* tetragonal Ta₄Mo₃ (I4/mmm, #139), ε = +2% along [100], all other strain components zero: DFT (r2SCAN) density of states within about 0.2 eV of the Fermi level 0.849 states/eV per atom, energy relative to the unstrained cell 6.715 meV/atom, uniaxial stress, positive in tension 6.661 GPa
* rhombohedral Nb₂Fe₃Ni (R3̄m, #166), magnetic ordering: UUD: mBEEF density of states within about 0.2 eV of the Fermi level 1.145 states/eV per atom, spin polarisation near the Fermi level 12.56 %, largest spin moment on one atom 1.840 μB
* ScPTe (P4/nmm), on the lattice of ScAsTe: DFT (r2SCAN) density of states within about 0.2 eV of the Fermi level 0.374 states/eV per atom
* hexagonal InSe (P6₃/mmc, #194), from an initial WZ structure: optB86b-vdW density of states within about 0.2 eV of the Fermi level 0.513 states/eV per atom, mean Fermi velocity 5.965 10⁵ m/s
* FeCo3B4 (Pm): PBEsol+SOC density of states within about 0.2 eV of the Fermi level 0.556 states/eV per atom, largest spin moment on one atom 0.839 μB, largest orbital moment on one atom, in size 0.006 μB
* hexagonal WNiP (P6̄2m, #189), uniaxial strain ∥ [0001]: -3.6%: AM05 density of states within about 0.2 eV of the Fermi level 0.693 states/eV per atom
* monoclinic Pd₂Cu₂Sn (C2/m, #12), +3% biaxial strain in (001), no Poisson relaxation: DFT-PBEsol density of states within about 0.2 eV of the Fermi level 0.409 states/eV per atom, energy relative to the unstrained cell 25.49 meV/atom, mean in-plane stress, positive in tension 8.825 GPa
* Sr2Pd4As3 (I-4m2), at 6 GPa: r2SCAN+rVV10 density of states within about 0.2 eV of the Fermi level 0.410 states/eV per atom
* fcc Ir: DFT (LDA) density of states within about 0.2 eV of the Fermi level 0.895 states/eV per atom, mean Fermi velocity 8.078 10⁵ m/s
* VMoO2 (R-3m): DFT-PBEsol density of states within about 0.2 eV of the Fermi level 0.596 states/eV per atom, mean Fermi velocity 3.735 10⁵ m/s
* rhombohedral MgHg₃S₂Se₂ (R3m, #160): OFR2 density of states within about 0.2 eV of the Fermi level 0.423 states/eV per atom
* tetragonal Ru₃Co₂ (I4/mmm, #139), uniaxial strain ∥ [001]: -1.2%: HSEsol density of states within about 0.2 eV of the Fermi level 0.604 states/eV per atom, spin polarisation near the Fermi level -11.10 %, largest spin moment on one atom 2.160 μB
* cubic Ba₂UCoO₆ (Fm3̄m, #225): PBEsol+U (remark: doubtful) density of states within about 0.2 eV of the Fermi level 0.568 states/eV per atom, spin polarisation near the Fermi level -99.97 %
* rhombohedral Mn₃Pt₂Fe₃ (R3̄m, #166): DFT-PBEsol (remark: not the ground state) density of states within about 0.2 eV of the Fermi level 1.056 states/eV per atom, spin polarisation near the Fermi level 6.94 %, largest spin moment on one atom 3.098 μB
* Ca4Pd3Zn (Pmm2): hybrid DFT (HSE06) density of states within about 0.2 eV of the Fermi level 0.367 states/eV per atom
* AlB2-type CrB₂: DFT-PBEsol density of states within about 0.2 eV of the Fermi level 0.870 states/eV per atom, mean Fermi velocity 2.685 10⁵ m/s, spin polarisation near the Fermi level 56.43 %, shear modulus (Hill average) 142.6 GPa, Young's modulus (Hill average) 362.0 GPa, elastic constant C11 595.3 GPa [observed: shear modulus = 175 GPa (single crystal, 300 K, rectangular parallelepiped resonance), Young's modulus = 540 GPa, C11 = 583.7 GPa (single crystal, 300 K, rectangular parallelepiped resonance)]